Computed values

formula & space group & case & measured & functional & work function [eV] \\
\hline
2H-TaS2 & P63/mmc & (10-12) surface & TaS2 (P63/mmc): work function 5.6 eV & r2SCAN+rVV10 & 5.7 \\
(11-20)-oriented Ru1 Sb3 Zr5 surface & No. 193 & - & - & DFT (r2SCAN) & 3.7 \\
(1 0 7)-oriented Au1 Hf2 surface & No. 139 & - & - & DFT (r2SCAN) & 4.0 \\
(1 1 -1)-oriented Rh2 Si1 Sr2 surface & No. 15 & - & - & DFT (r2SCAN) & 2.4 \\